Simulation summary

| Formula | Symmetry | Case | Method | Remark | Result | experiment |
|---|---|---|---|---|---|---|
| triclinic Zr2N2O | P1, triclinic | -4.5% strain along the [001] axis, no transverse cell relaxation | PBEsol | - | theoretical lowest direct bandgap 1.776 eV | - |
| tetragonal ordered Zr0.5Ti0.5Se2 | I-4m2, tetragonal | - | r2SCAN | - | near-Fermi-level density of states (DOS, window half-width ≈ 0.2 eV) 0.144 states/eV per atom | - |
| tetragonal InH2F | P4/mmm, tetragonal | - | LDA | - | cell volume per atom 15.0 A^3/atom | - |
| tetragonal ordered Hf0.2Ti0.8N | I4/m, tetragonal | uniaxially strained by +2% along [001] | r2SCAN | - | cell volume per atom 10.1 A^3/atom | - |
| tetragonal NaZnP | P4/nmm, tetragonal | - | PBEsol | - | theoretical lowest direct bandgap 0.852 eV | - |
| cubic YCl3 | Pm-3m, cubic | - | HSE06 | - | theoretical band gap 5.35 eV | - |
| L12 TiZn3 | Pm-3m, cubic | - | MACE-MPA-0 (machine-learned potential) | - | cell volume per atom 15.2 A^3/atom | volume 15.20 Å³/atom (diffraction) |
| Mg2PI | P3m1 | - | PBEsol | - | incompressibility 25 GPa | - |
| face-centered cubic Co | - | - | r2SCAN | - | near-Fermi-level density of states (DOS, window half-width ≈ 0.2 eV) 0.647 states/eV per atom; mean Fermi velocity ⟨v_F⟩ 5.378 10⁵ m/s; spin polarization around the Fermi energy -61.18 %; maximum atom-resolved spin moment 1.891 μ_B | Co (cubic close-packed (fcc), nanocrystalline, Fm-3m): ordered moment 1.8 μB (film, 21.6 nm, for Co, 300 K, SQUID magnetometry) |
| tetragonal VNb2GeSi5 | I4mm, tetragonal | - | PW91 | - | cell volume per atom 14.6 A^3/atom | - |
| hexagonal GaBAs2 | P-6m2, hexagonal | with the lattice vectors of GaBP2 | rVV10 | - | theoretical band gap 0.37 eV | - |
| B1 SrS | - | uniaxially strained by +2% along [001] | PBEsol+D3(BJ) | without LO-TO splitting | top zone-centre optical mode 205 cm-1 | unstrained SrS (Fm-3m): zone-centre TO phonon 185 cm⁻¹ |
| tetragonal K2PbSnCl6 | P4/mmm, tetragonal | - | HSE06@PBE | - | theoretical lowest direct bandgap 1.749 eV | - |
| hexagonal Co6PtNi | P-6m2, hexagonal | - | r2SCAN | - | cell volume per atom 11.4 A^3/atom | - |
| monoclinic PtAg2Cu3 | Cm, monoclinic | - | PBEsol | - | near-Fermi-level density of states (DOS, window half-width ≈ 0.2 eV) 0.316 states/eV per atom | - |
| orthorhombic K2GdNb5O15 | Cmmm, orthorhombic | - | PBE+U | - | cell volume per atom 14.1 A^3/atom | - |
| Sn3Bi2 | Pn-3m | on the lattice of Hg3Bi2 | optB88-vdW | doubtful | near-Fermi-level density of states (DOS, window half-width ≈ 0.2 eV) 0.324 states/eV per atom | - |
| tetragonal NaLuBiI | P4/mmm, tetragonal | - | PBE+D3(BJ) | - | cell volume per atom 30.1 A^3/atom | - |
| rhombohedral ordered Mg0.2Zn0.8S | R3m, rhombohedral | - | PBEsol | - | E_form -0.92 eV/atom | - |
| D022 HfAl3 | - | - | LDA+SOC | - | near-Fermi-level density of states (DOS, window half-width ≈ 0.2 eV) 0.325 states/eV per atom; mean Fermi velocity ⟨v_F⟩ 6.295 10⁵ m/s | - |
| monoclinic ordered Ge0.25Si0.75 | C2/m, monoclinic | at 4 GPa | MS2 | - | theoretical lowest direct bandgap 1.198 eV | - |
| RbAgO | I4/mmm | - | PBEsol | - | theoretical band gap 1.47 eV | - |
| cubic K2SrNiN6O12 | Fm-3, cubic | at 3 GPa | MACE-MPA-0 (machine-learned potential) | - | cell volume per atom 13.0 A^3/atom | K2SrNiN6O12 (Fm-3) at ambient pressure: volume 13.18 Å³/atom (diffraction) |
| β-GaAlO3 | - | - | PBEsol | - | conduction-band effective mass 0.31 m_e | - |